Computed values

formula; space group; experiment; method; remark; formation enthalpy [eV per atom]
orthorhombic C2GeSn3; No. 44; -; MACE-MPA-0 (machine-learned potential); -; 0.61
Mg4SSeTe2; P3m1; -; DFT-PBEsol; -; -1.04
triclinic AuI7PbSn; No. 1; -; DFT-PBEsol; -; -0.57
tetragonal AgCsPo; No. 129; -; rSCAN; -; -0.58
trigonal Ga2In2LaY; No. 164; -; TM; doubtful: it includes the strain energy of another functional's geometry; -0.60
trigonal CNTa2Ti2; No. 156; -; SOGGA; -; -0.97
Ge3Si2; R-3m; -; DFT (LDA); -; 0.02
hexagonal AuC2SnV4; No. 187; -; PET-OMAD-S (machine-learned potential); -; -0.43
Be5Ti; P6/mmm; -; RPA@r2SCAN; -; -0.21
rhombohedral Ru2Ta2W3; No. 166; -; r2SCAN+SOC; -; -0.05
orthorhombic BiMoN3; No. 26; -; DFT-r2SCAN; doubtful: two programs disagree under PBEsol; 0.11
trigonal CaCu2P2; No. 164; -; SCAN+rVV10; -; -0.56
orthorhombic AlAs2Ga4P3; No. 44; -; PET-OMat-S (machine-learned potential); -; -0.41
trigonal Al2PdPt3Zr2; No. 156; -; DFT-HSE06; -; -1.26
tetragonal InN5Sc2Y2; No. 107; -; PET-OMAD-S (machine-learned potential); -; -1.49
rhombohedral AlF6Sc; No. 148; -; DFT-r2SCAN; -; -4.05
cubic Al3GaPt4; No. 229; -; DFT-r2SCAN; -; -0.86
ScTiMn4; F-43m; -; DFT-PBEsol; -; -0.23
rhombohedral Ba2BiLuO6; No. 148; -; DFT-r2SCAN; -; -2.68
hexagonal AuHf4N2Sn; No. 187; -; r2SCAN+rVV10; -; -1.21
orthorhombic Be2Cd2SeTe3; No. 38; -; MS-B86bl; -; -0.42
tetragonal Cu2S4SnZn; No. 121; Cu2S4SnZn (I-4): formation enthalpy = -468 kJ/mol, or -0.606 eV per atom (at 298 K, by reaction calorimetry from simple sulphides); DFT-PBEsol; -; -0.49
monoclinic Mg6S5Se; No. 12; -; PET-OMAD-S (machine-learned potential); -; -1.45
rhombohedral MgSnTe2; No. 166; -; DFT-r2SCAN; -; -0.60